formula; space group; system; method; remark; calculated band gap E_g [eV]; experimental value
orthorhombic V-Rh compound VRh; Cmmm; (100) facet, d_slab = 17.3 Å; DFT-HSE06; -; 0.0; -
tetragonal Ba-Al-Sn compound BaAl2Sn2; P4/nmm; -; DFT-HSE06; -; 0.0; -
orthorhombic Ti-Ru compound Ti2Ru; Cmcm; (010) facet, d_slab = 6.6 Å; DFT-r2SCAN; -; 0.0; -
Ruddlesden-Popper Sr2SnO4; I4/mmm; -; PBEsol+D3; -; 2.7; Sr2SnO4 (Cmce): optical gap = 4.6 eV (roughly, at an unstated temperature, by optical absorption)
orthorhombic Sr-Zn-Sn compound Sr3Zn2Sn2; Immm; -; DFT-HSE06; -; 0.0; -
copper bismuth oxide CuBiO3; -; film, in (001) orientation,, thickness t ≈ 13 Å (ordered-cell indices), As substitution at the outermost Bi sites; HSEsol+SOC; -; 1.5; -
hexagonal zirconium selenide Zr2Se; P6_3/mmc; -; HISS; -; 0.0; -
tetragonal cesium rubidium calcium arsenide CsRbCa2As2; P4mm; -; DFT-PBEsol; -; 1.3; -
monoclinic V-Ir compound V9Ir; C2/m; (010) facet, d_slab = 6.3 Å; DFT-HSE06; -; 0.0; -
monoclinic lanthanum platinum silicide La2PtSi2; C2/m; -; HSE03; -; 0.0; -
rutile VO2; -; (101) facet, d_slab = 9.5 Å; DFT-HSE06; doubtful: the cells may be in different spin or electronic states, so their differences needn't come from the stated change; 0.8; bulk VO2 (P21/c): band gap = 0.6 eV
rhombohedral gold indium tin antimonide AuIn2Sn2Sb; R-3m; (11-20) facet, d_slab = 8.1 Å; HSEsol; -; 0.0; -